Calculated properties

SevenNet-l3i5+D3(BJ) (machine-learned potential) predicts that ZrPtSn [F-43m] has a volume per atom of 21.4 A^3/atom.

LDA predicts that InGaTe$_2$ [I222] has a volume per atom of 28.2 A^3/atom.

In experiments on TiO2 (P42/mnm), the volume is 10.38 Å³/atom (diffraction). PBEsol gives rutile TiO2 [P42/mnm] a volume per atom of 10.4 A^3/atom.

SevenNet-l3i5 (machine-learned potential) gives WIrO$_4$ [Cmmm] a volume per atom of 11.6 A^3/atom.

MACE-MPA-0 (machine-learned potential) predicts that HfGeSi4N8 [I-4] has a volume per atom of 11.0 A^3/atom.

Experiment gives LiAg (Pm-3m) a volume of 15.90 Å³/atom (diffraction). PBE predicts that CsCl-type LiAg [Pm-3m] has a volume per atom of 15.8 A^3/atom.

PBE gives SnSi [F$\bar{4}$3m] a volume per atom of 28.2 A^3/atom.

Experiment gives ZnSe (P63mc) a volume of 22.39 Å³/atom (diffraction). PBE gives wurtzite ZnSe [P63mc] a volume per atom of 23.5 A^3/atom.

MACE-MPA-0 (machine-learned potential) gives Ni2GaAs [Pmn21] a volume per atom of 13.9 A^3/atom.

As measured, Co (Fm-3m) has a volume of 11.13 Å³/atom (291 K, diffraction). PBEsol predicts that Co [Fm$\bar{3}$m] has a volume per atom of 10.5 A^3/atom.

PET-OMat-S (machine-learned potential) gives GdTh$_2$Fe$_9$ [R3m] a volume per atom of 15.6 A^3/atom.

PET-OMAD-S+D3(BJ) (machine-learned potential) gives BaSrZnWO$_6$ [F$\bar{4}$3m] a volume per atom of 12.6 A^3/atom.

SevenNet-0 (machine-learned potential) gives In$_2$AlSb$_3$ [I$\bar{4}$m2] a volume per atom of 34.4 A^3/atom.

PBE+D3(BJ) predicts that TiW2MoSe4Te3S [Pm] has a volume per atom of 21.4 A^3/atom.

In the lab, Cu2O (Pn-3m) shows a volume of 12.96 Å³/atom (diffraction). MACE-MPA-0 (machine-learned potential) gives Cu2O [Pn-3m] a volume per atom of 13.2 A^3/atom.

MS2 gives Cs4IBr3 [Im-3m] a volume per atom of 43.0 A^3/atom.